Compound  Space group  Case  Theory  Calculated electronic band gap [eV]  observed
rutile GeO2  P42/mnm  -  r²SCAN  2.29  band gap 4.68 eV (rutile, 10 K, optical absorption)
alpha-Li2O  -  -  GGA-PBE  5.03  band gap 8.0 eV
layered perovskite K2ZnF4  -  -  HSE06@PBE  6.86  -
AlBPSb  P3m1  -  PBE0  2.03  -
InBr  Cmcm  -  HSE06@PBE  1.10  band gap 2.13 eV (single crystal, 2 K, wavelength-modulated absorption)
TiCl2  Fm-3m  -  GGA-PBEsol  0.84  -
zinc-blende BP  F-43m  -  GW (G₀W₀@PBE)  1.91  band gap 2.02 eV
ScInN2  P3m1  -  GW (G₀W₀@PBE)  2.21  -
ThCr2Si2-type LaCo2Si2  -  -  LDA  0.00  -
AgRh3  Pm-3m  -  GGA-PBE  0.00  -
anti-La2O3-type Mg3Sb2  -  (0001) biaxial strain, ε = -1.5%  GW (G₀W₀@LDA)  0.60  unstrained Mg3Sb2 (P-3m1): band gap 0.82 eV (0 K)
NbPt  P63/mmc  lattice parameters set to NbCu values  r2SCAN+SOC  0.00  unstrained NbPt (phase not stated): band gap 0 eV (a metal, no gap)
vacancy-ordered double perovskite Rb2PtCl6  Fm-3m  lattice parameters set to Cs2PtCl6 values  HSE06@PBE  3.39  -
cristobalite-type BPO4  -  external pressure of 4.5 GPa  PBE0@PBE  10.49  -
MgZn3O4  Pm-3m  -  LDA  1.40  MgZn3O4 (alloy, P63mc): band gap 3.83 eV (film, optical absorption)
AlPO4  I-4  external pressure of 12 GPa  r2SCAN+D4  7.13  AlPO4 (phase not stated) at ambient pressure: optical gap 8.1 eV
rock-salt SrS  Fm-3m  -  HSE06@PBE  3.48  band gap 4.1 eV (298 K)
GaP  -  (001) biaxial strain, ε = +0.8%  AM05  1.41  GaP (F-43m): band gap 2.25 eV (p-type)
strontiofluorite (SrF2)  -  (110) biaxial strain, ε = +0.75%  HSE06@PBE  9.06  -
B2 AuY  -  -  GGA-PBEsol  0.00  -
InGaP2  P3m1  under uniaxial strain of +3.6% in the [0001] direction, other dimensions fixed  HSE06@PBE  1.15  unstrained Ga0.5In0.5P (alloy, F-43m): band gap 1.98 eV
MgGeO3  R-3c  -  r²SCAN  3.25  MgGeO3 (Pbca): optical gap 5.68 eV (polycrystal, 295 K, diffuse reflectance)
CdTe  -  +2% (001) biaxial strain, out-of-plane dimension fixed  GW (G₀W₀@PBEsol)  1.13  unstrained CdTe (F-43m): band gap 1.59 eV (single crystal, 0 K, band-edge photoluminescence)
antiperovskite Sr3NSb  Pm-3m  -  GGA-PBEsol  0.18  band gap 1.15 eV (powder, diffuse reflectance)